formula, symmetry, system, measured, functional, remark, result
ZrSiC2, #156, -, -, DFT-PBEsol, -, density 4.516 g/cm³; mean distance to the nearest neighbour 1.970 Å; lattice constant a 3.326 Å; lattice constant c 16.51 Å; mean distance from the Zr site to its 4 nearest neighbours 2.134 Å
Hf2ScNaO6, #38, -, -, DFT (r2SCAN), -, hole mass (harmonic mean over directions) 1.742 m_e
VTaS5, #107, at 1 GPa, -, DFT-PBEsol, -, density of states within about 0.2 eV of the Fermi level 0.560 states/eV per atom
RuNiCu3, I4mm, "-2.4% biaxial strain in the (110) plane, other dimensions held", -, DFT (r2SCAN), -, mean distance to the nearest neighbour 2.447 Å; shortest distance from Ni to its first shell of neighbours 2.416 Å; longest distance from Ni to its first shell of neighbours 2.496 Å
InCrO3, R3c, +2% biaxial strain in the (11-20) plane, "unstrained InCrO3 (Pnma): ordered moment 2.5 μB (for Cr, 1.5 K, neutron powder diffraction)", DFT (r2SCAN), -, largest spin moment on one atom 2.869 μB
CdCl2, -, sheet, -, SCAN, -, ionization energy 8.37 eV
RuCoGeSi, #99, -, -, MACE-MPA-0 (machine-learned potential), -, volume 13.2 Å³ per atom
Mo2Se3Te, #156, at 4 GPa, "Mo2Se3Te (alloy, P63/mmc): optical gap 1.42 eV (1 layer, photoluminescence peak)", PBE0@PBE, -, theoretical band gap 1.51 eV
Mo2Zr3HfN6, #164, -, -, DFT-PBEsol, -, lattice constant a 3.007 Å; lattice constant c 17.23 Å; density 8.956 g/cm³; mean distance to the nearest neighbour 2.229 Å
Ga4Te2SeS, #6, -, -, MACE-MPA-0 (machine-learned potential), -, volume 28.9 Å³ per atom
Os, #194, +2% biaxial strain in the (11-20) plane, -, DFT-PBE, -, lowest optical phonon at the zone centre (negative if imaginary) 150.2 cm⁻¹
Sc2YN3, I4/mmm, +1.6% biaxial strain in the (001) plane, -, PET-OMat-S (machine-learned potential), -, "energy relative to the unstrained cell 7.222 meV/atom; mean in-plane stress, positive in tension 5.487 GPa"
Ni3RhAl4, Im-3m, -, -, PET-OMat-S (machine-learned potential), without LO-TO splitting, highest zone-center phonon 367 cm⁻¹
cubic AlLaO3, -, +1.12% shear strain between [001] and [110], -, DFT-PBE, doubtful, hole mass (harmonic mean over directions) 0.922 m_e
Ni2SnBi, P-6m2, -, -, DFT-PBEsol, -, density 10.43 g/cm³; mean distance to the nearest neighbour 2.561 Å; lattice constant a 4.006 Å; lattice constant c 5.098 Å; mean distance from the Ni site to its 8 nearest neighbours 2.618 Å
Sn2Zn2P3As, #5, -, -, PET-MAD-S 1.6 (machine-learned potential), -, shear modulus (Hill average) 37.08 GPa; Young's modulus (Hill average) 93.24 GPa